Crystal; Space group; System; Method; Average volume per atom [Å3/atom]; expt.
NbMnPd₆; P4/mmm, #123; -; r2SCAN; 15; -
Mg₃Zr₂O₇; I4/mmm, #139; -; r2SCAN; 13; -
m-Li₂ZrO₃; -; -; HSE06; 10; -
Ni5RhIn3Ge3; Pmm2; -; r2SCAN; 16; -
Ca₂Pt₂Ga; C2/c, #15; -; r²SCAN+rVV10; 21; -
MgTeO₃; Pnma, #62; -; r²SCAN+U; 12; -
AgIn31Te16Se32; Cm; -; r²SCAN+rVV10; 34; -
antifluorite Mg₂Si; -; nonmagnetic calculation; r2SCAN; 21; Mg2Si (Fm-3m): volume 21.22 Å³/atom (diffraction)